When rhombohedral Bi2Se3 in R-3m ((0001) in-plane biaxial strain of +3%, no out-of-plane cell relaxation) is calculated with GFN1-xTB (tight binding) (remark: without LO-TO splitting), the top optical phonon is 202 cm-1. When unstrained Bi2Se3 (R-3m) is measured, the highest zone-centre phonon is 174.5 cm⁻¹ (single crystal, Raman scattering).
We ran PET-OMat-S (machine-learned potential) on tetragonal PbSb in P4/mmm (remark: without LO-TO splitting) and found that its top optical phonon is 82 cm-1.
We ran PBEsol on tetragonal ordered AlAs0.25Sb0.75 in I-42m ((001) in-plane biaxial strain of -2.4%) (remark: without LO-TO splitting) and found that its top optical phonon is 360 cm-1.
When monoclinic Ta2W3 in C2/m is calculated with PBE (remark: without LO-TO splitting), the top optical phonon is 195 cm-1.
We ran CHGNet 0.3.0 (machine-learned potential) on 2H-SiC ((0001) in-plane biaxial strain of -1.5%) (remark: without LO-TO splitting) and found that its top optical phonon is 635 cm-1. Measurements on unstrained SiC (3C (zinc blende), F-43m) find a highest zone-centre phonon of 797.5 cm⁻¹ (292 K, FTIR reflectance).
We ran PET-OMat-S+D3(BJ) (machine-learned potential) on monoclinic Sb6S2Se3Te4 in Cm (remark: without LO-TO splitting) and found that its top optical phonon is 201 cm-1.
When graphite (C) in P63/mmc ((0001) in-plane biaxial strain of +1%) is calculated with r²SCAN+rVV10 (remark: without LO-TO splitting), the top optical phonon is 1546 cm-1. Experiment gives unstrained C (graphite, P63/mmc) a highest zone-centre phonon of 1588 cm⁻¹ (E2u intralayer mode, IR active, infrared reflectance).
When ScIn2GaN4 in P3m1 is calculated with PET-MAD-S 1.6 (machine-learned potential) (remark: without LO-TO splitting), the top optical phonon is 667 cm-1.
We ran PBE on hexagonal LaLi2 in P6/mmm (remark: without LO-TO splitting) and found that its top optical phonon is 276 cm-1.
We ran PET-OMAD-S (machine-learned potential) on rhombohedral ordered HgSe0.2Te0.8 in R3m (remark: without LO-TO splitting) and found that its top optical phonon is 160 cm-1.
We ran PBEsol on α-CsCl in Pm-3m (+1% biaxial strain in the (111) plane, other dimensions held) (remark: without LO-TO splitting) and found that its top optical phonon is 91 cm-1. Experiment gives CsCl (Pm-3m) a highest zone-centre phonon of 101 cm⁻¹ (film, far-infrared transmission).
When θ-CuGa2 is calculated with r2SCAN (remark: without LO-TO splitting), the top optical phonon is 247 cm-1.
We ran SevenNet-l3i5 (machine-learned potential) on cubic SrLi in Pm-3m (remark: without LO-TO splitting) and found that its top optical phonon is 210 cm-1.
We ran LDA on cubic RuSi2 in Fm-3m (remark: without LO-TO splitting) and found that its top optical phonon is 268 cm-1.
We ran PET-OMat-S (machine-learned potential) on orthorhombic HfV3O8 in Pmmm (remark: without LO-TO splitting) and found that its top optical phonon is 820 cm-1.
We ran PET-MAD-S 1.6 (machine-learned potential) on zincblende ZnO ((111) in-plane biaxial strain of +1%) (remark: without LO-TO splitting) and found that its top optical phonon is 382 cm-1. Measurements on ZnO (P63mc) find a highest zone-centre phonon of 552 cm⁻¹ (the silent B1 mode, at 10 K, by inelastic neutron scattering, on a single crystal).
We ran r²SCAN+D3(BJ) on tetragonal Ca2ScTaO6 in P4/mmm (remark: without LO-TO splitting) and found that its top optical phonon is 849 cm-1.
When orthorhombic ZrSnO4 in Cmmm is calculated with PBEsol (remark: without LO-TO splitting), the top optical phonon is 744 cm-1.
When monoclinic Ga7N2P3As2 in Cm is calculated with SevenNet-0 (machine-learned potential) (remark: without LO-TO splitting), the top optical phonon is 367 cm-1.
We ran SevenNet-0 (machine-learned potential) on cubic ZrNbF6 in Fm-3m (remark: without LO-TO splitting) and found that its top optical phonon is 487 cm-1.
We ran PBEsol on CO2 in P6222 (remark: without LO-TO splitting) and found that its top optical phonon is 1243 cm-1. As measured, CO2 (alpha-CO2 (cubic), Pa-3) has a highest zone-centre phonon of 2344 cm⁻¹ (film, 65 K, infrared transmission spectroscopy).
When cubic LiAg2Al in Fm-3m is calculated with PBEsol (remark: without LO-TO splitting), the top optical phonon is 369 cm-1.
When trigonal ordered Ga0.625Al0.375Te in P3m1 is calculated with PET-OMat-S+D3(BJ) (machine-learned potential) (remark: without LO-TO splitting), the top optical phonon is 383 cm-1.
When rhombohedral ordered Sc0.8Al0.2N in R-3m is calculated with PBE (remark: without LO-TO splitting), the top optical phonon is 676 cm-1.